Simulation summary

Cu2ZnSnSe4 (space group Fmm2); PBE; atomic volume 24.0 Å³/atom; vs lab value: Cu2ZnSnSe4 (I-42m): volume 22.93 Å³/atom (diffraction)
CuPt-ordered GaAs0.5Sb0.5 (space group R3m, rhombohedral), -2% uniaxial strain along [1-100]; PBE; atomic volume 26.6 Å³/atom
tetragonal ordered Sn0.5Si0.5O2 (space group I-4, tetragonal); r²SCAN; atomic volume 17.9 Å³/atom
Mn3Fe9Co4 (space group Pmmm), +1.5% uniaxial strain along [001]; SevenNet-l3i5 (machine-learned potential); atomic volume 11.4 Å³/atom
InAlN2 (space group P3m1), +1% biaxial strain in the (11-20) plane; PBEsol; atomic volume 13.1 Å³/atom
tetragonal As2Fe2LiNa (space group P4mm, tetragonal); PBEsol; atomic volume 16.1 Å³/atom
tetragonal CdO2SeTi (space group P4/mmm, tetragonal); MACE-MPA-0 (machine-learned potential); atomic volume 16.0 Å³/atom
trigonal CdS3Zn2 (space group P3m1, trigonal), -2.4% biaxial strain in the (0001) plane; LDA; atomic volume 19.5 Å³/atom
trigonal ReS2Se2W (space group P3m1, trigonal), at 3 GPa; PBE+D3(BJ); atomic volume 17.5 Å³/atom
ZrGeO4 (space group Pmn21), +1.5% biaxial strain in the (100) plane; MS2; atomic volume 11.4 Å³/atom; vs lab value: unstrained ZrGeO4 (I41/a): volume 10.41 Å³/atom (diffraction)
tetragonal Ge2MoSi2W (space group P4mm, tetragonal); PBE; atomic volume 14.5 Å³/atom
orthorhombic cesium lead tribromide (space group Amm2, orthorhombic), -1.2% uniaxial strain along [010]; PET-OMat-S (machine-learned potential); atomic volume 41.8 Å³/atom; vs lab value: unstrained CsPbBr3 (Pnma): volume 39.83 Å³/atom (diffraction)
rhombohedral NiZn (space group R-3m, rhombohedral), started as CuPt type; WC; atomic volume 11.6 Å³/atom; vs lab value: NiZn (Pm-3m): volume 12.30 Å³/atom (diffraction)
hexagonal Fe6Ge6Nb (space group P6/mmm, hexagonal), spins ferromagnetic; revPBE; atomic volume 13.9 Å³/atom; vs lab value: Fe6Ge6Nb (P6/mmm): volume 13.40 Å³/atom (diffraction)
tetragonal C3Hf2Ta (space group I4/mmm, tetragonal); PBE; atomic volume 12.0 Å³/atom
orthorhombic NbO6ScSr2 (space group Amm2, orthorhombic); MACE-MPA-0 (machine-learned potential); atomic volume 14.0 Å³/atom
rhombohedral magnesium metasilicate (space group R32, rhombohedral), -2.4% uniaxial strain along [1-100]; PBE; atomic volume 8.8 Å³/atom; vs lab value: unstrained MgSiO3 (Pbca): volume 10.39 Å³/atom (diffraction)
monoclinic ordered AlP0.5As0.5 (space group Cm, monoclinic); PBEsol; atomic volume 21.7 Å³/atom
TiOsP (space group P-62m); PBEsol; atomic volume 13.7 Å³/atom
rhombohedral ordered Si0.5Ge0.3Sn0.2 (space group R3m, rhombohedral), -0.75% biaxial strain in the (0001) plane; PET-OMat-S (machine-learned potential); atomic volume 24.0 Å³/atom
orthorhombic Cs4Ge3S3 (space group Fmm2, orthorhombic); r²SCAN; atomic volume 36.9 Å³/atom
rhombohedral C3GeSi3Sn (space group R3m, rhombohedral), -0.5% uniaxial strain along [1-100]; PET-OMAD-S (machine-learned potential); atomic volume 13.9 Å³/atom
CaMg2Bi2 (space group P-3m1), +1% biaxial strain in the (0001) plane; PET-OMAD-S (machine-learned potential); atomic volume 29.9 Å³/atom; vs lab value: unstrained CaMg2Bi2 (P-3m1): volume 29.76 Å³/atom (diffraction)
rhombohedral GeO8Si2Zr (space group R3m, rhombohedral); MACE-MPA-0 (machine-learned potential); atomic volume 21.5 Å³/atom